First-principles data

Crystal	Symmetry	Case	lab value	Method	Result
D03 Fe3Ga	-	-	a = 5.812 Å	GGA-PBEsol	unit cell dimension a 5.666 Å; crystallographic density Dx 8.663 g/cm3; mean distance to the closest neighbouring atom 2.454 Å
FeTaTe3	P21/m	in the ferromagnetic phase	-	rev-vdW-DF2	unit cell dimension a 7.489 Å; lattice parameter b 3.556 Å; lattice parameter c 10.03 Å; crystallographic density Dx 8.196 g/cm3; mean distance to the closest neighbouring atom 2.668 Å; lattice angle β of the conventional cell 110.0 °